Calculated properties

When hexagonal GdCsO$_{2}$ (P6$_{3}$/mmc) is calculated with r2SCAN, the highest spin moment of any atom is 6.750 μB.

When rhombohedral AuFeF$_{6}$ (R$\bar{3}$) (under biaxial strain of +1.6% in the (10$\bar{1}$0) plane) is calculated with N12-SX, the highest spin moment of any atom is 4.144 μB.

We ran PBEsol+SOC on CuSnF6 (P-1) and found that its highest spin moment of any atom is 0.745 μB and its largest orbital moment magnitude on any atom is 0.106 μB.

When trigonal CuAcTeO$_{6}$ (P312) (+1.2% shear, axes [11$\bar{2}$0] and [0001]) is calculated with r²SCAN+rVV10, the highest spin moment of any atom is 1.035 μB, the strain energy per atom is 0.381 meV/atom and the shear stress is 0.745 GPa.

We ran PBEsol+SOC on tetragonal FeK$_{2}$GeTe$_{4}$ (I$\bar{4}$2m) and found that its highest spin moment of any atom is 3.229 μB and its largest orbital moment magnitude on any atom is 0.096 μB.

Experimentally, CuSeO3 (monoclinic, P21/c) at ambient pressure has an ordered moment of 0.73 μB (for Cu, 1.5 K, neutron diffraction). When triclinic CuSeO$_{3}$ (P$\bar{1}$) (at 8 gigapascals) is calculated with LDA (remark: not the ground state), the highest spin moment of any atom is 0.569 μB.

We ran HSE06 on BaRhSbO6 (P312) and found that its highest spin moment of any atom is 1.054 μB.

We ran HSE06 on inverse Heusler AlCoTi$_{2}$ (remark: doubtful) and found that its highest spin moment of any atom is 1.512 μB.